Pt2AuGa in P4/mmm, #123 by r2SCAN meta-GGA => E_form -0.3 eV per atom
CuCoAlSe4 in P4122, #91 by r2SCAN meta-GGA => E_form -0.5 eV per atom
CrTiTaO6 in P42nm, #102 by r2SCAN+U => E_form -3.0 eV per atom
Sr2FeNbO6 in P21/c, #14 by r2SCAN+U => E_form -2.9 eV per atom
hexagonal CuS by r2SCAN meta-GGA => E_form -0.3 eV per atom [measured: formation enthalpy -53 kJ/mol (hexagonal)]
RbNdTe4 in P4/nbm, #125 by r2SCAN+rVV10 => E_form -1.1 eV per atom
orthorhombic CoTe2 in Pnnm by r2SCAN meta-GGA => E_form -0.2 eV per atom [measured: formation enthalpy -19.5 kcal/mol (measured at 603-723 K, corrected to 298 K with estimated heat capacity change, emf cell)]
K8TiAs4 in Fd-3m by r2SCAN+rVV10 => E_form -0.6 eV per atom
Li2SiF6 in P321, #150 by r2SCAN meta-GGA => E_form -3.4 eV per atom [measured: formation enthalpy -688.9 kcal/mol (298 K)]
Li2TaO3 in Immm by r2SCAN meta-GGA => E_form -2.6 eV per atom
ordered Hg0.8Cd0.2S in P3m1, #156 by r2SCAN+rVV10 => E_form -0.3 eV per atom
CdV2(P2O7)2 in P-1 by r2SCAN+U => E_form -2.5 eV per atom
double perovskite Ba2DyNbO6 by r2SCAN meta-GGA => E_form -3.4 eV per atom
pyrite-type RuS2 by r2SCAN meta-GGA => E_form -0.7 eV per atom [measured: formation enthalpy -206 kJ/mol]
Ta5N6 in P63/mcm, #193 by r2SCAN meta-GGA => E_form -1.3 eV per atom
HfS2 in R-3m by r2SCAN+rVV10 => E_form -1.8 eV per atom